Computed values

1. rutile O2Sn: rigid-ion Morse (force field) c44 125.5 GPa, Poisson's ratio (Hill) 0.269, longitudinal sound speed in the polycrystalline material 7.277 km/s, transverse elastic wave velocity in the polycrystal 4.091 km/s, Debye temperature from elastic constants 592.5 K; vs experiment: C44 = 103.7 GPa (single crystal), Poisson's ratio = 0.291 (polycrystal, 293 K), longitudinal speed of sound = 6.95 km/s (cassiterite), transverse speed of sound = 3.75 km/s (rutile, polycrystal), Debye temperature = 570 K
2. calcite-type BO3Sc (space group R-3c, rhombohedral), (0001)-plane biaxial strain: +2.4%: mBJ calculated E_gap 5.20 eV
3. GeN8Si2Sn3 (space group Pm, monoclinic), (100)-plane biaxial strain: +1%: revPBE+D3(BJ) calculated E_gap 1.14 eV
4. CaSnO3 (space group Amm2): MACE-MPA-0+D3(BJ) (machine-learned potential) total energy with respect to the Pm-3m structure -26.40 meV/atom
5. α-OSn (space group P4/nmm, tetragonal): r²SCAN+rVV10 (remark: doubtful: so small a gap may close between the k-points) calculated E_gap 0.05 eV; vs experiment: band gap = 0.7 eV
6. Sr2HfTiO6 (space group Amm2): DFT (PBE) formation energy per atom -3.26 eV/atom
7. Zr5Sn3Se (space group P63/mcm), +1.6% biaxial strain in the (0001) plane: DFT (PBEsol) perpendicular strain ε⊥ along the (0001) normal -0.900 %
8. Al3GaN4 (space group P-43m, cubic), under biaxial strain of +2% in the (001) plane, other dimensions fixed: DFT (PBE) mean nearest-neighbour (NN) spacing 1.940 Å, shortest N nearest-neighbour distance 1.932 Å, d_max from N to its first coordination shell 1.995 Å
9. ClNZn2 (space group P3m1, trigonal): rSCAN (remark: doubtful: the gap is so narrow that the bands may be inverted) electron band mass 0.09 mₑ
10. Ca2GaO6V (space group P2_1/c, monoclinic): CHGNet 0.3.0 (machine-learned potential) wavenumber of the lowest-lying optical phonon at the Brillouin zone centre (negative if imaginary) -188.9 cm^-1
11. As3B2Ga (space group Imm2, orthorhombic): DFT (PBE) (remark: without LO-TO splitting) highest Γ-point phonon frequency 625 cm^-1
12. CaGa5 (space group F-43m, cubic): PBE+D4 formation energy per atom -0.16 eV/atom